[HSE] cubic ceria: computed E_g^dir = 3.856 eV; vs observed: smallest direct gap 3.37 eV (fluorite, powder, diffuse reflectance)
[GGA-PBE] ordered In₀.₅Ga₀.₅P in No. 156, +0.8% biaxial strain in the (0001) plane: average volume per atom = 23.9 Å³/atom
[PBE+U] NaFeTi₂O₆ (sodium iron titanium oxide) in No. 99: unit-cell edge length a = 5.372 Å, length of lattice vector c = 4.609 Å
[GGA-PBE] Sr₂Fe₂As₃ (strontium iron arsenide) in No. 12: average volume per atom = 23.1 Å³/atom
[PBE+D3(BJ)] Sb₂SSeI₂, sheet, +1.5% biaxial strain in its plane: energy relative to the unstrained structure = 1.209 meV/atom, mean normal membrane stress (tension positive) = 0.431 N/m
[GFN1-xTB (tight binding)] Mo₄S₃Se₄Te in No. 6, -0.5% uniaxial strain along [010] (remark: doubtful: it relaxed to a cell whose proportions differ from the given one's by over 8%): energy relative to the unstrained structure = 0.208 meV/atom, uniaxial stress (tension positive) = -0.678 GPa
[HSE] YSc₂In₃N₆ (yttrium scandium indium nitride) in No. 107: computed bandgap = 1.61 eV
[GGA-PBEsol] w-BN in P63mc: elastic Debye temperature θ_D = 1903 K; vs observed: Debye temperature 1400 K (wurtzite, 300 K)
[PET-OMat-S (machine-learned potential)] B82 InNi₂: average volume per atom = 14.0 Å³/atom; vs observed: volume 13.56 Å³/atom (diffraction)
[PBE+U] VSnOF₅ in No. 12: average volume per atom = 13.8 Å³/atom
[HSE06@PBE] Ba₂BiTaO₆ (barium bismuth tantalum oxide) in No. 38: computed bandgap = 1.52 eV; vs observed: Ba2BiTaO6 (R-3): band gap 3.2 eV (film, 40 nm, optical absorption)
[GGA-PBEsol] germanium (Ge) in No. 63: average volume per atom = 25.0 Å³/atom; vs observed: Ge (Fd-3m): volume 22.64 Å³/atom (298 K, diffraction)
[rSCAN] Mg3ZnO4 in Imm2, +2% uniaxial strain along [100], other dimensions held: CBM effective mass = 0.32 m₀
[GFN1-xTB (tight binding)] ordered MoS₁.₂₅Se₀.₇₅ in No. 156 (remark: doubtful: it relaxed to a cell whose proportions differ from the given one's by over 8%): CBM effective mass = 0.93 m₀
[MACE-MPA-0 (machine-learned potential)] Zr₂MoWSi₈ (zirconium molybdenum tungsten silicide) in No. 21: E_form = -0.38 eV atom⁻¹
[GGA-PBEsol] Cd2SSe in P3m1, +1.5% uniaxial strain along [11-20], other dimensions held: directionally averaged hole effective mass (harmonic mean) = 0.224 m₀, energy relative to the unstrained structure = 1.219 meV/atom, uniaxial stress (tension positive) = 1.172 GPa
[GGA-PBEsol] MgZn4O5 in R3m, at 10 GPa: CBM effective mass = 0.19 m₀
[GGA-PBEsol] Cd5MgS3Se3 in P3m1 (remark: without LO-TO splitting): highest optical phonon frequency at Γ = 360 1/cm
[WC] Ca₂LaTaN₄ (calcium lanthanum tantalum nitride) in No. 119, at 6 GPa: computed bandgap = 0.00 eV
[GGA-PBEsol] BaAl4 in I4/mmm, +1.5% uniaxial strain along [001], other dimensions held: density of states N(E) averaged over approximately E_F ± 0.2 eV = 0.272 states/eV per atom, energy relative to the unstrained structure = 1.729 meV/atom, uniaxial stress (tension positive) = 1.639 GPa
[SevenNet-l3i5 (machine-learned potential)] Sn₂HfRuO₆ (tin hafnium ruthenium oxide) in No. 12: lowest zone-center optical phonon frequency (negative if imaginary) = -44.00 1/cm
[SevenNet-l3i5 (machine-learned potential)] CsCl-type ruthenium monosilicide in No. 221: Voigt–Reuss–Hill shear modulus = 71.30 GPa, Young's modulus (Voigt–Reuss–Hill average) = 197.1 GPa, elastic stiffness constant C11 = 386.1 GPa, elastic stiffness constant C12 = 224.3 GPa, elastic stiffness constant C44 = 65.52 GPa, Poisson's ratio from the Hill-averaged bulk and shear moduli = 0.382
[GGA-PBE] WMoRu6 in P-6m2, -2% uniaxial strain along [0001]: average volume per atom = 14.1 Å³/atom
[MACE-MPA-0 (machine-learned potential)] ordered RuGe₀.₂₅Si₀.₇₅ in No. 146, +4.5% uniaxial strain along [0001]: energy relative to the unstrained structure = 23.16 meV/atom, uniaxial stress (tension positive) = 11.37 GPa